Computed values

We ran HSE06@PBE on a free-standing 2D crystal of WMoS₄ and found that its theoretical energy gap is 2.42 eV.
We ran PBEsol on NaMoO₂ (space group No. 166) (+1.5% biaxial (11-20) strain at constant perpendicular cell length) and found that its average nearest-neighbour interatomic distance is 2.174 Å, its smallest first-neighbour distance of oxygen is 2.127 Å and its longest O–neighbour distance in the first coordination sphere is 2.334 Å.
We ran PBEsol on Sc₂InAl₂N₅ (space group No. 12) ((010) in-plane biaxial strain of +0.5%) and found that its longest Sc–neighbour distance in the first coordination sphere is 2.370 Å and its ε⊥ (normal to the (010) plane) is -0.221 %.
When Sr₂H₂ClBr (space group No. 99) (+6.75% [110]/[001] shear strain) is calculated with SevenNet-l3i5 (machine-learned potential), the E_strain is 6.304 meV atom⁻¹ and the stress in shear is 1.406 GPa.
When In2GaAlP4 (space group R3m) is calculated with PBE+D3(BJ), the theoretical energy gap is 0.83 eV. In the lab, Al0.25Ga0.25In0.5P (alloy, F-43m) shows a band gap of 2.25 eV (disordered alloy, at direct-indirect crossover composition).
When GeSSe (space group No. 7) is calculated with PBE+D3(BJ) (remark: doubtful: it includes the strain energy of another functional's geometry), the relative energy E_rel (reference: I212121 ordering) is 0.692 meV atom⁻¹.
When HfTi₂N₃ (space group No. 12) (Immm ordering) is calculated with PBEsol, the electronic DOS in a window of about ±0.4 eV centered on the Fermi energy is 0.410 states/eV per atom.
We ran PBE+U on FeAl₂O₄ (space group No. 141) and found that its net magnetic moment μ is 0.00 Bohr magnetons per atom.
We ran PBE on Sc₃InGaN₅ (space group No. 8) and found that its theoretical Eg^dir is 1.462 eV.
We ran LDA on Sn₃Si₅ (space group No. 8) and found that its smallest first-neighbour distance of tin is 2.529 Å and its longest Sn–neighbour distance in the first coordination sphere is 2.717 Å.
When Pd4GeSi (space group P-6) (-0.75% biaxial strain in the (0001) plane) is calculated with MACE-MPA-0 (machine-learned potential), the E_strain is 0.768 meV atom⁻¹ and the average in-plane stress (σxx + σyy)/2 (tensile > 0) is -1.093 GPa.
We ran SCAN on hieratite (K₂SiF₆) and found that its volume per atom is 14.3 A^3/atom. In experiments on it, the volume is 14.99 Å³/atom (diffraction).